Ir4LaCaAs4 (space group P4/mmm, tetragonal) by LAK => volume 19.9 Å3/atom
C10H2F4O2S (space group P-1, triclinic), at 1 GPa by rVV10 => volume 10.9 Å3/atom [measured: C10H2F4O2S (P-1) at ambient pressure: volume 11.88 Å³/atom (120 K, diffraction)]
Sn2Ge3Se2Te3 (space group Imm2, orthorhombic), +3% uniaxial strain along [001] by PBEsol => volume 26.9 Å3/atom
Ag2MgCl2I2 (space group I4/mmm), at 1.5 GPa by PBEsol => volume 25.6 Å3/atom
BeP2 (space group P21/c), -0.5% biaxial strain in the (010) plane by HSE06 => volume 15.9 Å3/atom
ZnS2C2Se6F6 (space group R-3, rhombohedral), at 2 GPa by rev-vdW-DF2 => volume 18.1 Å3/atom
stannite ZnCu2GeTe4 by N12 => volume 26.9 Å3/atom
Y4GeBiSe2 (space group Imma, orthorhombic), at 1 GPa by r2SCAN => volume 26.1 Å3/atom
Ni3Fe8Mn (space group Pmmm, orthorhombic), at 7.5 GPa by r2SCAN => volume 11.3 Å3/atom
IrCu4Ag2 (space group Imm2, orthorhombic) by r2SCAN => volume 13.7 Å3/atom
Mg2Hg5S7 (space group R-3m, rhombohedral) by r2SCAN => volume 20.2 Å3/atom
Fe3Ni (space group Immm), at 4 GPa by PET-OMat-S (machine-learned potential) => volume 11.3 Å3/atom